DFT results

Al3 Co1 Ta2 (#166) (under uniaxial strain of +1% in the [11-20] direction, other dimensions fixed) was studied in r2SCAN, where its average nearest-neighbor distance ⟨dNN⟩ equals 2.594 Å, its minimum first-shell coordination distance d_min of Co equals 2.448 Å and its maximum first-shell bond length around cobalt equals 2.455 Å.
Within r2SCAN+rVV10+SOC, β-WSi2 (+1% uniaxial strain parallel to [1-100]) is found to have an energy relative to the unstrained structure of 1.667 meV per atom and a σ (uniaxial, tension positive) of 3.969 GPa.
Au1 Zn2 (#12) was studied in WC, where its V/N equals 15 A^3/atom.
Within HISS, Au2 Ca4 P1 Sb1 (#10) is found to have a V/N of 25 A^3/atom.
Within PET-MAD-S 1.6 (machine-learned potential), Ca1 Cl2 (#225) is found to have a V/N of 25 A^3/atom. As measured, Ca1 Cl2 (Pnnm) has a volume of 28.09 Å³/atom (diffraction).
Within HSE06, NaInS2 (P-3m1) is found to have a computed minimum direct band gap of 3.099 eV.
Within r2SCAN+rVV10, In1 Sc1 Se2 (#194) (+2% biaxial (0001) strain at constant perpendicular cell length) is found to have an energy relative to the unstrained structure of 6.625 meV per atom and a mean in-plane stress σ∥ (positive = tensile) of 2.045 GPa.
Within DD-r2SCANH, Lu2Si2O7 (C2/m) is found to have a computed minimum direct band gap of 8.257 eV. When Lu2Si2O7 (C2/m) is measured, the optical gap is 7.15 eV (10 K, exciton peak in synchrotron VUV luminescence excitation).
S1 Sb2 Sc2 Se3 Te2 (#8) was studied in r2SCAN+D3(BJ), where its mean bond length at the Se site for 3-fold coordination equals 2.717 Å and its mean bond length at the S site for 3-fold coordination equals 2.579 Å.
Within PBEsol+D3, As1 Ba2 La1 O6 (#12) is found to have a computed minimum direct band gap of 3.532 eV.
La4SiSeS2 (P2/m) was studied in PET-OMat-S (machine-learned potential), where its V/N equals 27 A^3/atom.
Within PET-OMat-S (machine-learned potential), Al1 As4 Ga4 In1 N2 (#1) is found to have a Hill-averaged shear modulus GH of 43.12 GPa, a Young's modulus (Voigt–Reuss–Hill average) of 108.1 GPa, a max. Γ phonon freq. (computed cell) of 631.8 1/cm, an alloy formation enthalpy from the Cm parent compounds Ga2AlNAs2 and Ga2InNAs2 of 5.747 meV per atom, a VRH Poisson's ratio of 0.254 and a polycrystalline P-wave velocity of 4.992 km/s.
Within r2SCAN, ordered BeAs0.5P3.5 (#1) is found to have a V/N of 18 A^3/atom.
Within PBEsol, K1 Nb1 O3 (#38) ((010) in-plane biaxial strain of -0.8%) is found to have a lowest ω_opt(Γ) (< 0 if imaginary) of 107.8 1/cm, a mean clamped-ion dielectric constant of 5.555 and a directionally averaged long-wavelength refractive index of 2.357. As measured, unstrained K1 Nb1 O3 (Amm2) has an electronic permittivity of 4.69 and a refractive index of 2.2 (single crystal, at 633 nm).
Within HSE06, Tl2PdCl3Br (Amm2) (-1.6% uniaxial strain along [001]) is found to have a computed minimum direct band gap of 2.637 eV.
Within MACE-MPA-0 (machine-learned potential), B1 Si2 Ta6 (#189) is found to have an incompressibility of 204 GPa.
Within EAM (force field), Au5 Pt1 (#65) ((100) in-plane biaxial strain of -1.2%) (remark: without LO-TO splitting) is found to have a highest optical phonon frequency at Γ of 219 1/cm.
Within r2SCAN, MnCd3Se4 (P-42m) (on the lattice of MnHg3Se4) is found to have a max. Γ phonon freq. (computed cell) of 221.2 1/cm and a largest local spin magnetic moment μ_spin of 4.462 μB.
Within LDA, Mn2 O1 Se1 (#156) (under 1 GPa pressure) is found to have a DOS near EF (about ±0.2 eV) of 0.574 states/eV per atom, a Fermi velocity averaged over the Fermi surface of 2.357 10⁵ m/s, a DOS spin polarization near EF of 33.44 % and a largest local spin magnetic moment μ_spin of 1.510 μB.
Within r2SCAN, Cd2 S1 Te2 Zn1 (#8) is found to have a lowest ω_opt(Γ) (< 0 if imaginary) of 42.61 1/cm, an average lattice thermal conductivity at 300 K of 5.569 W m-1 K-1 and a directionally averaged lattice thermal conductivity at 300 K without isotope scattering of 5.697 W m-1 K-1.
Within SCAN, As1 Cd1 Pd5 (#123) is found to have a DOS near EF (about ±0.2 eV) of 0.335 states/eV per atom.
Within r2SCANh, Sr2OIBr (Ima2) (+1.5% biaxial strain in the (100) plane, other dimensions held) is found to have a computed band gap Eg of 4.7 eV.
Ca1 O6 Zn5 (#157) was studied in PBEsol, where its C13 equals 102.8 GPa, its C33 equals 173.7 GPa, its C44 equals 33.03 GPa, its VRH Poisson's ratio equals 0.380, its polycrystalline P-wave velocity equals 5.853 km/s and its speed of sound (shear waves, polycrystal) equals 2.573 km/s.
Within PET-OMAD-S+D3(BJ) (machine-learned potential), Ag2 Hg2 P2 S1 Se7 (#1) is found to have a V/N of 22 A^3/atom.
Within AM05, As1 Nb1 Si3 Ta1 (#8) (remark: doubtful: it includes the strain energy of another functional's geometry) is found to have an E_form of -0.2 eV/atom.
Within r2SCAN+SOC, In1 Sc1 Te2 (#8) is found to have a computed band gap Eg of 0.0 eV.
face-centered cubic Pd ((110) in-plane biaxial strain of -1.6%) was studied in GFN1-xTB (tight binding), where its V/N equals 16 A^3/atom. Measurements on unstrained Pd (Fm-3m) find a volume of 14.75 Å³/atom (diffraction).
Within MACE-MPA-0 (machine-learned potential), GaIn4As5 (Cm) is found to have a max. Γ phonon freq. (computed cell) of 230.1 1/cm.
CaSc2PdPt (Cmcm) was studied in r2SCAN+rVV10, where its DOS near EF (about ±0.2 eV) equals 0.680 states/eV per atom.
Within r2SCAN, ordered Ga0.5Al0.5N (#123) (under 6 GPa pressure) is found to have a unit cell dimension a of 2.903 Å, a lattice constant c of 4.110 Å, a ρ of 5.979 g/cc, an average nearest-neighbor distance ⟨dNN⟩ of 2.053 Å, a minimum first-shell coordination distance d_min of N of 2.053 Å and a maximum first-shell bond length around nitrogen of 2.055 Å.
Au1 Cr2 Ir5 (#139) was studied in WC (remark: doubtful: it includes the strain energy of another functional's geometry), where its alloy formation enthalpy from the Pm-3m parent compounds CrIr3 and CrAu3 equals 158.7 meV per atom.
Within r2SCAN, Al4 B1 Sb5 (#44) is found to have a V/N of 27 A^3/atom.